First-principles data

| Formula | Symmetry | System | lab value | Functional | Result |
|---|---|---|---|---|---|
| MoO₂ (molybdenum(IV) oxide) | P3̄m1, no. 164 | - | - | LDA | density of states N(E) averaged over approximately EF ± 0.2 eV 0.553 states/eV per atom; mean Fermi velocity ⟨vF⟩ 3.106 10⁵ m/s |
| IrNi2Cu2Al5 | Cm | - | - | vdW-DF-cx | density of states N(E) averaged over approximately EF ± 0.2 eV 0.363 states/eV per atom |
| InNi₂Sb | P6̄m2, no. 187 | - | - | PBE | density of states N(E) averaged over approximately EF ± 0.2 eV 0.571 states/eV per atom; mean Fermi velocity ⟨vF⟩ 6.039 10⁵ m/s; directionally averaged bare plasma frequency 6.097 eV; bare in-plane plasma frequency ωp,ab 6.937 eV; ωp ∥ c 3.908 eV; direction-averaged resistivity scaling figure of merit (ρ0λ) 9.433 10⁻¹⁶ Ω m² |
| TaMoS₂Se₂ | P3m1, no. 156 | at 6 GPa | - | PBE+D3(BJ) | density of states N(E) averaged over approximately EF ± 0.2 eV 0.453 states/eV per atom |
| Cr2Te3 | R-3 | - | Cr2Te3 (trigonal, Cr-deficient NiAs-type, P-31c): ordered moment = 2.6 μB (for Cr, neutron diffraction) | LDA | density of states N(E) averaged over approximately EF ± 0.2 eV 0.329 states/eV per atom; spin polarization P close to the Fermi level 45.64 %; maximum spin magnetic moment on a single atom 3.165 Bohr magnetons |
| NbMoN₂ | P6̄m2, no. 187 | at 10 GPa | - | LDA | density of states N(E) averaged over approximately EF ± 0.2 eV 0.385 states/eV per atom |
| LaMnZn₂ | P4/mmm, no. 123 | -2% uniaxial strain along [100] | - | PBE | density of states N(E) averaged over approximately EF ± 0.2 eV 0.770 states/eV per atom; spin polarization P close to the Fermi level -9.01 %; maximum spin magnetic moment on a single atom 3.336 Bohr magnetons |
| TaNb3C2N2 | Pmm2 | - | - | BLYP | density of states N(E) averaged over approximately EF ± 0.2 eV 0.590 states/eV per atom |
| body-centered cubic columbium | - | at 3 GPa | - | WC | density of states N(E) averaged over approximately EF ± 0.2 eV 1.455 states/eV per atom; mean Fermi velocity ⟨vF⟩ 5.845 10⁵ m/s |
| Ta3CrSe8 | - | sheet | - | LDA | density of states N(E) averaged over approximately EF ± 0.2 eV 0.318 states/eV per atom; spin polarization P close to the Fermi level -29.32 % |
| MnP-type IrSi | Pnma | - | - | LDA | density of states N(E) averaged over approximately EF ± 0.2 eV 0.372 states/eV per atom |
| IrO₂ (iridium(IV) oxide) | - | ultrathin sheet, +2% biaxial strain in its plane | - | LDA | density of states N(E) averaged over approximately EF ± 0.2 eV 0.906 states/eV per atom; mean normal membrane stress (tension positive) 3.917 N/m |
| CoPt₂Ni | Pmmm, no. 47 | - | - | LDA | density of states N(E) averaged over approximately EF ± 0.2 eV 1.284 states/eV per atom; mean Fermi velocity ⟨vF⟩ 2.996 10⁵ m/s; spin polarization P close to the Fermi level -33.85 %; maximum spin magnetic moment on a single atom 1.804 Bohr magnetons |
| TaMo | Cmmm, no. 65 | - | - | PBE | density of states N(E) averaged over approximately EF ± 0.2 eV 0.722 states/eV per atom; mean Fermi velocity ⟨vF⟩ 6.523 10⁵ m/s |
| Sr₂Zr₂P₃Cl₃ | Amm2, no. 38 | at 2 GPa | - | PBEsol | density of states N(E) averaged over approximately EF ± 0.2 eV 0.107 states/eV per atom |
| Ni₃Cu₃Sn₂ | Amm2, no. 38 | - | - | rSCAN | density of states N(E) averaged over approximately EF ± 0.2 eV 0.516 states/eV per atom |
| Hf₂Mo₃N₅ | R3̄m, no. 166 | - | - | LAK | density of states N(E) averaged over approximately EF ± 0.2 eV 0.503 states/eV per atom |
| Ti₂TaVSi₄ | Pmm2, no. 25 | +1.5% biaxial strain in the (001) plane | - | vdW-DF-cx | density of states N(E) averaged over approximately EF ± 0.2 eV 0.489 states/eV per atom |
| SnSiGe₂ | P3m1, no. 156 | - | - | rSCAN | density of states N(E) averaged over approximately EF ± 0.2 eV 0.049 states/eV per atom |
| hcp elemental potassium | - | - | K (Im-3m): Young's modulus = 3.4 GPa; K (phase not stated): shear modulus = 1.3 GPa (90 K, low reliability) | PBE | density of states N(E) averaged over approximately EF ± 0.2 eV 0.737 states/eV per atom; isotropic shear modulus μ (Hill approximation) 1.29 GPa; Young's modulus E in the Hill approximation 3.45 GPa; elastic modulus C11 5.74 GPa; elastic modulus C12 3.57 GPa; elastic modulus C13 1.68 GPa |
| W₆RhPt | P4/mmm, no. 123 | +2% biaxial strain in the (001) plane, other dimensions held | - | LAK | density of states N(E) averaged over approximately EF ± 0.2 eV 0.813 states/eV per atom |
| LuPd₂ | I4/mmm, no. 139 | on the lattice of LuAg2 | - | LDA | density of states N(E) averaged over approximately EF ± 0.2 eV 0.605 states/eV per atom |
| ErTaO₄ (erbium orthotantalate) | I4̄m2, no. 119 | - | - | r2SCAN | density of states N(E) averaged over approximately EF ± 0.2 eV 0.880 states/eV per atom; spin polarization P close to the Fermi level -100 %; maximum spin magnetic moment on a single atom 2.903 Bohr magnetons |
| Ni₃Pt | R3̄m, no. 166 | - | - | PBEsol | density of states N(E) averaged over approximately EF ± 0.2 eV 1.602 states/eV per atom; mean Fermi velocity ⟨vF⟩ 2.681 10⁵ m/s; spin polarization P close to the Fermi level -76.21 %; maximum spin magnetic moment on a single atom 0.707 Bohr magnetons |